Calculated properties

* GeSi3 (P3m1, no. 156): GFN1-xTB (tight binding) (remark: without LO-TO splitting) highest zone-center phonon frequency 445 cm-1; vs lab value: Si0.75Ge0.25 (diamond-type random alloy, Fd-3m): highest zone-centre phonon 502 cm⁻¹ (film, 300 K, Raman scattering)
* Ba3P (P6_3/mcm, no. 193), under an applied pressure of 6 GPa: MACE-MPA-0 (machine-learned potential) (remark: without LO-TO splitting) highest zone-center phonon frequency 266 cm-1
* hexagonal close-packed tantalum: SevenNet-0 (machine-learned potential) (remark: without LO-TO splitting) highest zone-center phonon frequency 98 cm-1
* Hg4Se3Te (P3m1, no. 156): SevenNet-0 (machine-learned potential) (remark: without LO-TO splitting) highest zone-center phonon frequency 155 cm-1
* AuPd4 (R-3m): PET-OMAD-S (machine-learned potential) (remark: without LO-TO splitting) highest zone-center phonon frequency 220 cm-1
* Al3GaN4 (Pm, no. 6), ε_biax = +2% in the (010) plane: r2SCAN (remark: without LO-TO splitting) highest zone-center phonon frequency 727 cm-1
* Al3Cu (C2/m, no. 12), uniaxial strain ∥ [100]: -1.2%: EAM (force field) (remark: without LO-TO splitting) highest zone-center phonon frequency 427 cm-1
* Ti2GeO6 (C222, no. 21), uniaxial strain ∥ [100]: -1.2%: PBEsol (remark: without LO-TO splitting) highest zone-center phonon frequency 995 cm-1
* Fe6Co (C2/m): MEAM (force field) (remark: without LO-TO splitting) highest zone-center phonon frequency 297 cm-1
* BiSb3Se4Te2 (R3m, no. 160): PET-OMAD-S+D3(BJ) (machine-learned potential) (remark: without LO-TO splitting) highest zone-center phonon frequency 200 cm-1
* MgZnSe2 (P3m1), +0.8% biaxial strain in the (0001) plane: PET-OMAD-S+D3(BJ) (machine-learned potential) (remark: without LO-TO splitting) highest zone-center phonon frequency 300 cm-1
* Ga5PAs4 (I-4m2): PET-MAD-S 1.6 (machine-learned potential) (remark: without LO-TO splitting) highest zone-center phonon frequency 349 cm-1
* wurtzite indium nitride: PBE+D3 (remark: without LO-TO splitting) highest zone-center phonon frequency 551 cm-1; vs lab value: InN (F-43m): highest zone-centre phonon 457 cm⁻¹ (film, Raman scattering)
* cadmium silicon phosphide (P-4m2, no. 115), under an applied pressure of 2 GPa: MACE-MPA-0 (machine-learned potential) (remark: without LO-TO splitting) highest zone-center phonon frequency 426 cm-1
* VZrHf2O8 (Cmmm, no. 65): PET-OMat-S (machine-learned potential) (remark: without LO-TO splitting) highest zone-center phonon frequency 768 cm-1
* Ti2LaKO6 (I-42m, no. 121): PBEsol (remark: without LO-TO splitting) highest zone-center phonon frequency 800 cm-1